DFT results

Formula	Space group	Case	experiment	Functional	Calculated minimum direct energy gap [eV]
Pb4 S1 Se3	P4/mmm, No. 123	-	-	WC	0.240
Al1 Ga5 In2 N8	P3m1, No. 156	-	-	PW91	0.557
Ge1 Si1	Pmm2, No. 25	+2.4% equibiaxial strain in (001), other strain components zero	-	mBJ	1.163
O4 Si1 Ti1	C2, No. 5	+1.5% equibiaxial strain in (001), other strain components zero	-	DFT-PBE	3.673
4H-SiC	P63mc, No. 186	+3% strain applied along the [0001] axis	unstrained SiC (3C, F-43m): smallest direct gap 6.0 eV (298 K)	DFT-PBE	3.220
zinc-blende GeC	F-43m, No. 216	-	-	HSE06+D3(BJ)-ATM	4.271
GaAlPSb	R3m	+2% biaxial strain in the (0001) plane, other dimensions held	-	DFT-r2SCAN	0.593
Cl3 K2 Na1	P-3m1, No. 164	-	-	GW (G₀W₀@LDA)	8.042
S2 Zr1	-	sheet, in-plane uniaxial ε = +1.2%, ⊥ shortest lattice translation	-	HSE06@PBE	2.781
antifluorite Li2Te	Fm-3m	-3% uniaxial strain along [001]	-	GLLB-SC	5.096
CsInSe3	P21/c	-	-	r2SCAN+D3(BJ)	1.834
La1 Lu1 O3	P3m1, No. 156	-2.4% equibiaxial strain in (0001), other strain components zero	La1 Lu1 O3 (Pnma): optical gap 5.6 eV (at an unstated temperature, on a single crystal)	HSE06@PBE	6.399
O4 Ti1 Zr1	P-4m2, No. 115	P = 10 GPa	O4 Ti1 Zr1 (alloy, Pbcn) at ambient pressure: band gap 3.65 eV (diffuse reflectance at room temperature)	r2SCAN0	5.117
B2 Ca1 O6 Sn1	R-3, No. 148	-	-	HSE06@PBE	6.200
Mg2 Pb1 S1 Se2	P-3m1, No. 164	-	-	r2SCAN+rVV10	2.156
Al3 As2 In1 P2	R3m, No. 160	-2.25% equibiaxial strain in (0001), other strain components zero	-	DFT-PBE	1.966